{"formula": "CrB-type ScSi", "case": "pressure: 4 GPa", "xc": "DFT-r2SCAN", "electronic density of states near the Fermi level (within about 0.2 eV) [states/eV per atom]": 0.472, "Fermi-surface average of v_F [10⁵ m/s]": 4.692}
{"formula": "Pd-Sn compound Pd2Sn3", "sg": "P63/mmc", "case": "biaxially strained by -4.5% in the (10-10) plane", "xc": "AM05", "electronic density of states near the Fermi level (within about 0.2 eV) [states/eV per atom]": 0.318}
{"formula": "D03 Fe3Ge", "case": "magnetic ordering: ferromagnetic", "xc": "DFT-PBEsol", "electronic density of states near the Fermi level (within about 0.2 eV) [states/eV per atom]": 0.776, "Fermi-surface average of v_F [10⁵ m/s]": 2.742, "spin polarisation near the Fermi level [%]": -18.20, "highest spin magnetic moment among all atomic sites [μ_B]": 2.528, "measured": "Fe3Ge (Pm-3m): ordered moment 2.2 μB (for Fe, magnetization and Mossbauer spectroscopy)"}
{"formula": "Ru-Pt-Ni-Co compound RuPt2Ni2Co5", "sg": "P4mm", "xc": "DFT-r2SCAN", "electronic density of states near the Fermi level (within about 0.2 eV) [states/eV per atom]": 0.865, "spin polarisation near the Fermi level [%]": -58.44, "highest spin magnetic moment among all atomic sites [μ_B]": 2.110}
{"formula": "Pd-Au-Ag compound PdAu4Ag3", "sg": "I4/mmm", "case": "(001) plane strained biaxially by +2.4%, remaining dimensions unchanged", "xc": "DFT-PBEsol", "electronic density of states near the Fermi level (within about 0.2 eV) [states/eV per atom]": 0.320, "E(ε) − E(0) [meV/atom]": 17.47, "mean in-plane stress (negative in compression) [GPa]": 6.561}
{"formula": "copper silver antimonide (Cu2AgSb)", "sg": "P4/mmm", "xc": "MS0", "electronic density of states near the Fermi level (within about 0.2 eV) [states/eV per atom]": 0.287}
{"formula": "Cu-Al compound CuAl8", "sg": "I4/mmm", "case": "biaxially strained by +1% in the (001) plane", "xc": "HSEsol", "electronic density of states near the Fermi level (within about 0.2 eV) [states/eV per atom]": 0.289, "E(ε) − E(0) [meV/atom]": 2.140, "mean in-plane stress (negative in compression) [GPa]": 2.161}
{"formula": "Ba-Ru-Ga compound BaRu2Ga5", "sg": "Immm", "case": "biaxially strained by +1% in the (001) plane", "xc": "N12", "electronic density of states near the Fermi level (within about 0.2 eV) [states/eV per atom]": 0.528}
{"formula": "PbO2", "sg": "I41/amd", "xc": "DFT (LDA)", "electronic density of states near the Fermi level (within about 0.2 eV) [states/eV per atom]": 0.505}
{"formula": "ZrAl2N", "sg": "Cmmm", "xc": "MS-B86bl", "electronic density of states near the Fermi level (within about 0.2 eV) [states/eV per atom]": 0.491}
{"formula": "Ta-Fe-Cu compound Ta4FeCu3", "sg": "P4/mmm", "xc": "DFT-PBEsol", "electronic density of states near the Fermi level (within about 0.2 eV) [states/eV per atom]": 1.012, "isotropic shear modulus μ (Hill approximation) [GPa]": 54.71, "isotropic Young's modulus in the Voigt–Reuss–Hill (VRH) scheme [GPa]": 150.7, "stiffness matrix element C11 [GPa]": 254.7, "stiffness matrix element C12 [GPa]": 192.5, "stiffness matrix element C13 [GPa]": 171.5}
{"formula": "V-Cu-Pd compound V2Cu3Pd3", "sg": "Fmmm", "xc": "r2SCAN+rVV10", "electronic density of states near the Fermi level (within about 0.2 eV) [states/eV per atom]": 0.695, "spin polarisation near the Fermi level [%]": 84.83, "highest spin magnetic moment among all atomic sites [μ_B]": 2.173}